compound & space group & method & remark & energy of formation [eV/atom] & measured \\
\hline
monoclinic K$_2$BaCd$_2$Te$_4$ & #12 & SevenNet-0 (machine-learned potential) & - & -1.02 & - \\
tetragonal Mn$_2$GaGe & #107 & SCAN+rVV10 & doubtful: it includes the strain energy of another functional's geometry & -0.02 & - \\
tetragonal CoCu$_8$ & #139 & PBEsol & - & 0.08 & - \\
Ra4TeSH4 & Cmmm & r2SCAN & - & -1.12 & - \\
Cs4ZnAs2 & R-3m & r2SCAN+SOC & doubtful: it includes the strain energy of another functional's geometry & -0.60 & - \\
Cs2PdH4 & P42/mnm & PBEsol & - & -0.32 & - \\
tetragonal MgIr$_4$ & #87 & PBEsol & - & -0.10 & - \\
monoclinic Pt$_8$AgAu & #10 & PBEsol & - & 0.01 & - \\
monoclinic K$_2$Rh$_2$Se$_3$S & #8 & PET-OMat-S (machine-learned potential) & - & -0.72 & - \\
monoclinic CaNi$_2$In$_2$ & #12 & PET-OMat-S (machine-learned potential) & - & -0.27 & - \\
TiMo2W3PtAl & P1 & MACE-MPA-0 (machine-learned potential) & - & -0.21 & - \\
monoclinic InGa$_2$AlSe$_6$ & #15 & PET-OMat-S+D3(BJ) (machine-learned potential) & - & -0.56 & - \\
PtCu2 & I41/amd & PET-OMat-S (machine-learned potential) & - & -0.14 & - \\
Ta3Ir2PdGaAlIn & Pm & PBEsol & - & -0.45 & - \\
SrNiAl2 & R-3m & MACE-MPA-0 (machine-learned potential) & - & -0.37 & - \\
tetragonal NbFeNi$_2$ & #139 & optB86b-vdW & doubtful: it includes the strain energy of another functional's geometry & -0.18 & - \\
Al$_2$BiBO$_6$ & C2, no. 5 & PBEsol & - & -2.41 & - \\
alpha-strontium metasilicate & #15 & optB88-vdW & doubtful: it includes the strain energy of another functional's geometry & -3.28 & formation enthalpy -1633.9 kJ/mol (298 K) \\
tetragonal Mo$_2$NiPd$_{11}$Zn$_2$ & #139 & PBEsol & - & -0.24 & - \\
monoclinic HfTa$_2$TiSe$_8$ & #8 & r2SCAN+SOC & doubtful: it includes the strain energy of another functional's geometry & -1.15 & - \\
tetragonal SrMgHfPt$_2$ & #119 & PBEsol & - & -0.77 & - \\
orthorhombic La$_2$Au$_4$Ag$_3$ & #69 & BEEF-vdW & doubtful: it includes the strain energy of another functional's geometry & -0.49 & - \\
triclinic Ru$_3$Pt$_3$Ag$_4$Cu$_4$ & #2 & SevenNet-l3i5 (machine-learned potential) & - & 0.12 & - \\
CrB-type HfAl & - & PET-OMat-S (machine-learned potential) & - & -0.39 & formation enthalpy -79.79 kJ/mol (direct synthesis calorimetry) \\